DFT results

With HSE06, we obtain for HgSnF6 (R-3) a calculated direct band gap of 4.51 eV.
With r²SCAN, we obtain for ThCeN2BrCl (P4mm) a ΔH_f of -2.19 eV/atom.
With r²SCAN, we obtain for PtAcSi (P63/mmc) a mass density of 10.40 g/cm³, a crystal binding energy relative to isolated atoms of 5.79 eV/atom and a DOS at E_F of 0.761 per eV per atom.
Calculations on SnCuNi3Tb(0001) (R3m) with RPBE yield a non-dissociative CO adsorption energy with the RPBE functional of -1.70 eV.
Calculations on 10^19.6 cm⁻³ Li-doped SnS from growth at 450 °C and anion share 1 with HSE (33% exact exchange) defect energies in mass action (remark: in holes, at the solubility limit) yield a log10 of the maximum achievable doping in cm⁻³ of 19.83.
With r²SCAN, we obtain for PrKO2 (R-3m) a volume per atom of 18.1 A^3/atom. Experiment gives it a volume of 17.83 Å³/atom (diffraction).
With r²SCAN, we obtain for AgCuS (Cmcm) a rigidity modulus of 16 GPa and a Young's modulus of elasticity of 45 GPa.
Calculations on lithium metaplumbate(10-1) (C2/c) with band alignment in G0W0 (on r²SCAN's bands) yield a G0W0 ionization potential of 6.83 eV and an E_vac − E_CBM (G0W0, most stable face) of 4.23 eV.
With our DFT code (PBE-D3), we obtain for Cu at the Al site of OFF-type silica containing 0 Ge a binding energy of CO of 165 kJ/mol, a binding energy of N2 of 85.1 kJ/mol, a binding energy of CO2 of 42.6 kJ/mol and a largest free sphere diameter of 6.0 Å.
Calculations on GaVRu2(110) (Fm-3m) with r²SCAN+rVV10 yield a surface formation energy of 2.98 J m⁻².
With PBE, we obtain for Ir2Re(001) (I4/mmm) a surface formation energy of 2.54 J m⁻².
Calculations on HoSbTe (Cmcm) with PBE yield a ΔH_f of -0.97 eV/atom.
Calculations on tetragonal Pb2CsCl5 with r²SCAN+rVV10 yield a mass density of 5.08 g/cm³, a ΔE vs. competing phases of -20 meV atom⁻¹ and a crystal binding energy relative to isolated atoms of 3.40 eV/atom.
Calculations on MnLaBaH6 (F-43m) with r²SCAN yield a donor level depth E_C − E_D (hydrogenic model) of 21.55 meV, an effective Bohr radius of a hydrogenic donor of 14.0 Å and a total (electronic + ionic) dielectric constant ε_0 for screening of a point charge of 23.5.
Calculations on the −0.8%-strained Os/Co2/Re1 heterostructure with Quantum ESPRESSO (ultrasoft) yield a surface work function of 5.51 eV and a capping-layer work of separation W_sep of 6.79 J m⁻².
With r²SCAN, we obtain for Al6ThSmSrH (P3m1) (remark: 4f moments left out) a magnetization M of 0.00 Bohr magnetons per atom.
Calculations on germanium-doped GaSb with a dopant concentration of 10^19.7 cm⁻³, annealed at 375 °C after growth at 550 °C, an anion share of 0.22 and a hydrogen partial pressure of 10^−2.5 bar with HSE (33% exact exchange) defect energies in mass action (remark: in holes, at the solubility limit) yield a log10 of the maximum achievable doping in cm⁻³ of 19.91.
With r²SCAN, we obtain for sodium bismuthate (Cmcm) (remark: no self-trapped carrier was found) a stabilization energy due to electron self-trapping of 0.00 eV.
With r²SCAN, we obtain for europium hydride chloride (P4/nmm) a ΔH_f of -1.78 eV/atom.
With r²SCAN, we obtain for Pt3RhBa4(0001) (P-3m1) a WF of 2.72 eV.
With VASP (PBEsol with hybrid band edges), we obtain for ZnSe with 33% ZnTe, doped with 10^17 cm⁻³ As, grown at 800 °C with anion share 0.5 a log₁₀(p/cm⁻³) of 15.08, a log10 of the solubility limit in cm⁻³ of 17.09 and a supersaturation of the dopant of -0.0334 eV.
With HSE06, we obtain for NaAlH4 (I41/a) a calculated direct band gap of 5.99 eV.
Calculations on lithium chloride (P4/nmm) with optB86b-vdW yield a ΔH_f of -1.96 eV/atom. In the lab, LiCl (Fm-3m) shows a formation enthalpy of -408.7 kJ/mol (298.15 K).
Calculations on ZrSc3(112) (I4/mmm) with PBE yield a surface formation energy of 1.30 J m⁻².
With r²SCAN, we obtain for the (101) surface of LiSiBO4 (I-4) (remark: may be polar) a surface formation energy of 1.26 J m⁻².
With r²SCAN+rVV10, we obtain for sodium hydroxide (P21) a ΔE vs. competing phases of -143 meV atom⁻¹.
With vdW-DF-cx, we obtain for BaGeCl4 (C2/c) a volume per atom of 28.0 A^3/atom.
With r²SCAN+rVV10, we obtain for B2 AlIr (Pm-3m) a mass density of 13.67 g/cm³, a ΔE vs. competing phases of -139 meV atom⁻¹, a crystal binding energy relative to isolated atoms of 6.69 eV/atom and a DOS at E_F of 0.18 per eV per atom. Experimentally, it has a density of 13.709 g/cm³ (X-ray).
With r²SCAN, we obtain for body-centered tetragonal zinc oxide a mass density of 5.45 g/cm³, a ΔE vs. competing phases of 33 meV atom⁻¹ and a crystal binding energy relative to isolated atoms of 3.73 eV/atom. Experimentally, ZnO (P63mc) has a cohesive energy of 3.78 eV per atom (printed per chemical bond, four bonds per atom pair). Experimentally, ZnO (zincite, P63mc) has a density of 5.68 g/cm³ (specific gravity).
Calculations on MnBa2H7 (Imm2) with r²SCAN yield a volume per atom of 13.2 A^3/atom.
With r²SCAN, we obtain for Ce2AsN2 (I4/mmm) a magnetization M of 0.00 Bohr magnetons per atom.
Calculations on α-aluminum hydride with HSE06 yield a calculated energy band gap of 3.51 eV. Experimentally, it has an optical gap of 3.72 eV (powder, UV-vis diffuse reflectance absorption edge).